DFT results

- L21 Ni2ZrAl: r²SCAN magnetic moment 0.00 μ_B/atom
- filled skutterudite CeFe4P12 in Im-3: revTPSS magnetic moment 0.00 μ_B/atom
- B2 LuPd: r2SCANh magnetic moment 0.00 μ_B/atom
- PdCrO2 in R-3m: PBE+D3 (remark: in its own antiferromagnetic order) magnetic moment 0.00 μ_B/atom
- trigonal RbFeMo2O8 (rubidium iron molybdate) in P-3m1: RPBE (remark: in its own antiferromagnetic order) magnetic moment 0.00 μ_B/atom
- tetragonal YNi2B2C (yttrium nickel borocarbide) in I4/mmm: PBE+D3 magnetic moment 0.00 μ_B/atom
- spinel cadmium chromium sulfide: HSE06+D3 (remark: D3 may have made this false) magnetic moment 0.86 μ_B/atom [experiment: net moment = 0.857 μB/atom (at 2 K, by SQUID magnetometry, on a single crystal)]
- FeOCl in Pmmn: vdW-DF3-opt2 (remark: in its own antiferromagnetic order) magnetic moment 0.00 μ_B/atom
- tetragonal Pb2MnO4 in P-421c: optB86b-vdW (remark: in its own antiferromagnetic order) magnetic moment 0.00 μ_B/atom
- tetragonal titanium beryllide: HSE06+D3 magnetic moment 0.00 μ_B/atom
- mullite-type BiMn2O5: vdW-DF-cx (remark: in its own antiferromagnetic order) magnetic moment 0.00 μ_B/atom
- cubic EuO (europium monoxide) in Fm-3m: B3LYP magnetic moment 3.50 μ_B/atom [experiment: saturation moment per atom = 3.45 μB]
- monoclinic CrF2 (chromium(II) fluoride) in P21/c: r2SCAN+D4 magnetic moment 1.33 μ_B/atom
- hexagonal Sc2Al in P63/mmc: r²SCAN magnetic moment 0.26 μ_B/atom
- rutile-type iridium oxide: GGA-PBEsol magnetic moment 0.00 μ_B/atom
- Cr3C2 in Pnma: r²SCAN (remark: in its own antiferromagnetic order) magnetic moment 0.00 μ_B/atom